First-principles data

We ran r2SCAN meta-GGA on monoclinic NbTa5C2N4 (#8) ([001] axis strained uniaxially by +3%) and found that its longest distance from Ta to its first shell of neighbours is 2.229 Å and its mean transverse strain is -0.723 %.

When trigonal B2NP (#156) is calculated with BLYP (remark: doubtful), the electron effective mass is 0.53 m_e.

We ran PET-OMat-S (machine-learned potential) on rhombohedral AlPd2Ti2P (#160) and found that its formation energy is -0.6 eV/atom.

We ran rVV10 on tetragonal CaSe2 (#139) ([001] axis strained uniaxially by +1%) (remark: without LO-TO splitting) and found that its highest zone-center phonon is 234 cm-1.

When tetragonal AlFeLa2O6 (#123) is calculated with DFT-LDA (remark: doubtful), the magnetic moment is 0.3 μB/atom.

We ran SevenNet-0+D3(BJ) (machine-learned potential) on TaNbO5 (Pmm2) (-0.5% uniaxial strain along [001]) (remark: doubtful) and found that its energy relative to the unstrained cell is 0.288 meV/atom and its uniaxial stress, positive in tension is -1.431 GPa.

We ran rigid-ion Morse (force field) on tetragonal SrBa4O5 (#139) and found that its lowest optical phonon at the zone centre (negative if imaginary) is 39.86 cm⁻¹.

When hexagonal SnFe2Si (#187) (9 GPa) is calculated with DFT (PBEsol), the volume is 14 Å³/atom.

We ran PET-OMAD-S (machine-learned potential) on rhombohedral B5P3As2 (#160) ([0001] axis strained uniaxially by -1.5%) and found that its energy relative to the unstrained cell is 2.711 meV/atom and its uniaxial stress, positive in tension is -4.856 GPa.

We ran DFT-LDA on rhombohedral AgMg (#166) and found that its formation energy is -0.1 eV/atom. In the lab, AgMg (B2, Pm-3m) shows a formation enthalpy of -37.6 kJ/mol.

When AgTaO3 (R-3c) is calculated with r2SCAN meta-GGA, the mean electronic relative permittivity is 5.941, the long-wavelength refractive index (mean over directions) is 2.438 and the birefringence (extraordinary less ordinary index) is -0.003.

When CrB4 (Pnnm) is calculated with rev-vdW-DF2, the computed band gap is 0.0 eV.

When a 2D form of BiSbS3 is calculated with WC (remark: doubtful), the ionization potential is 6.1 eV.

We ran DFT (PBE) on chalcopyrite InLiTe2 (+1.5% (001) biaxial strain) (remark: without LO-TO splitting) and found that its highest zone-center phonon is 295 cm-1.

We ran PBE+U on orthorhombic VAg2Li2O4 (#38) and found that its lattice constant a is 5.850 Å, its lattice constant b is 9.263 Å and its lattice constant c is 9.743 Å.

When trigonal GaIn3Se2S2 (#156) (-1.5% (0001) biaxial strain) is calculated with DFT-LDA, the electron effective mass is 0.11 m_e.

We ran DFT (PBEsol) on Al2AsSb (P-4m2) and found that its lowest optical phonon at the zone centre (negative if imaginary) is 74.01 cm⁻¹.

When Na2CoSiO4 (C2/m) is calculated with DFT (PBE), the computed band gap is 0.2 eV.

When Au2PdSn (C2/m) (at 0.5 GPa) is calculated with DFT (PBE), the density of states within about 0.2 eV of the Fermi level is 0.392 states/eV per atom and the mean Fermi velocity is 8.657 10⁵ m/s.

We ran CHGNet 0.3.0 (machine-learned potential) on rhombohedral Bi2GaScO6 (#146) ([11-20] axis strained uniaxially by -0.8%) and found that its volume is 13 Å³/atom.

When tetragonal InSi2VO8 (#119) is calculated with PBEsol0, the computed band gap is 3.1 eV.

We ran DFT (PBE) on RuNbO4 (Cmmm) (+0.8% biaxial strain in the (100) plane) and found that its density of states within about 0.2 eV of the Fermi level is 0.594 states/eV per atom, its spin polarisation near the Fermi level is -49.84 %, its largest spin moment on one atom is 0.653 μB, its energy relative to the unstrained cell is 2.139 meV/atom and its mean in-plane stress, positive in tension is 3.776 GPa.

When pyrite-type SnO2 (Pa-3) is calculated with rigid-ion Morse (force field), the volume is 11 Å³/atom. When SnO2 (P42/mnm) is measured, the volume is 11.91 Å³/atom (diffraction).

When monoclinic Zn7HgTe8 (#6) (+3% (010) biaxial strain) is calculated with PBE0@PBE, the computed smallest direct gap is 1.940 eV.

We ran SevenNet-l3i5 (machine-learned potential) on a 2D form of CeTe3 (biaxial in-plane strain ε = -1%) and found that its energy relative to the unstrained cell is 2.547 meV/atom and its mean in-plane stress, positive in tension is -1.699 N/m.

We ran DFT (PBEsol) on monoclinic Al4Ga2As3Sb3 (#8) (+1.5% (100) biaxial strain) and found that its volume is 26 Å³/atom.

When rhombohedral Hg2PI (#160) ([11-20] axis strained uniaxially by +1.2%) is calculated with PBE+D3(BJ), the energy relative to the unstrained cell is 0.348 meV/atom and the uniaxial stress, positive in tension is 0.378 GPa.

When ScInN2 (R-3m) is calculated with PBE+D2, the mean electronic relative permittivity is 9.231.

When rhombohedral Al2CS (#160) (under biaxial strain of -3.6% in the (0001) plane, other dimensions fixed) is calculated with MACE-MPA-0 (machine-learned potential), the energy relative to the unstrained cell is 43.53 meV/atom and the mean in-plane stress, positive in tension is -13.74 GPa.

When GeO2 (Fddd) is calculated with DFT (PBEsol) (remark: without LO-TO splitting), the highest zone-center phonon is 1072 cm-1. In experiments on GeO2 (rutile, P42/mnm), the highest zone-centre phonon is 870 cm⁻¹ (B2g Raman).

When orthorhombic Zn3Ni10Si3 (#38) (+1.5% (010) biaxial strain) is calculated with MACE-MPA-0 (machine-learned potential), the volume is 11 Å³/atom.

When Ga2AlPAs2 (P3m1) (+0.75% biaxial strain in the (11-20) plane) is calculated with r2SCAN meta-GGA, the computed band gap is 1.4 eV.